Simulation summary

We ran DSH on orthorhombic Al1 S1 [Cmcm] (with the lattice vectors of GaS) and found that its theoretical minimum direct energy gap is 3.500 eV.
When CuAu-ordered CuGaS$_{2}$ is calculated with MS0, the theoretical minimum direct energy gap is 0.863 eV. Experimentally, CuGaS2 (chalcopyrite, I-42d) has a band gap of 2.43 eV.
We ran r2SCAN0 on Cs2ZnClI3 [Immm] (on the lattice of Cs2CdClI3) and found that its theoretical minimum direct energy gap is 3.986 eV.
When tetragonal Ca3 O7 Sn2 [I4/mmm] (with the lattice vectors of Ca$_{3}$V$_{2}$O$_{7}$) is calculated with HSE06, the theoretical minimum direct energy gap is 6.704 eV.
We ran B1WC on gamma-SeO$_{2}$ and found that its theoretical minimum direct energy gap is 5.136 eV.
We ran sX-LDA on monoclinic ordered Al$_{0.25}$In$_{0.75}$Br$_{3}$ [C2] (+2.4% biaxial strain parallel to (100)) and found that its theoretical minimum direct energy gap is 3.418 eV.
We ran optB88-vdW on CO$_{2}$ phase I and found that its theoretical minimum direct energy gap is 6.748 eV.
We ran GW (G0W0@r2SCAN) on rhombohedral ordered Cd$_{0.4}$Zn$_{0.6}$Se$_{0.6}$Te$_{0.4}$ [R3m] (pressurized to 0.5 GPa) and found that its theoretical minimum direct energy gap is 1.011 eV.
We ran r²SCAN on rhombohedral ordered Cd$_{0.2}$Hg$_{0.2}$Zn$_{0.6}$S [R3m] and found that its theoretical minimum direct energy gap is 1.163 eV.
We ran r²SCAN on Zr3TiS8 [R-3m] (at 1 GPa) and found that its theoretical minimum direct energy gap is 0.621 eV.
When monoclinic Bi1 S2 [C2/m] is calculated with r2SCAN+D3(BJ), the theoretical minimum direct energy gap is 1.298 eV.
When monoclinic Nb1 O8 Sc1 Ta1 Y1 [P2] (+3% [100] uniaxial strain, lateral dimensions fixed) is calculated with r²SCAN, the theoretical minimum direct energy gap is 4.235 eV.
We ran sX-LDA on orthorhombic Hg2 Rb1 Sc1 Te4 [I222] (shear strain of +0.75% between the [010] and [100] directions) and found that its theoretical minimum direct energy gap is 1.941 eV and its directional harmonic mean hole mass ⟨1/m$_{h}$*⟩⁻¹ is 1.825 m0.
When Tl2HfCl4Br2 [C2/m] is calculated with LDA, the theoretical minimum direct energy gap is 3.408 eV.
We ran sX-LDA on monoclinic Hg1 Se2 Te1 [C2/m] and found that its theoretical minimum direct energy gap is 0.781 eV.
When monoclinic O4 Ru1 [C2/c] (+2% biaxial strain parallel to (001)) is calculated with CAM-B3LYP, the theoretical minimum direct energy gap is 6.967 eV.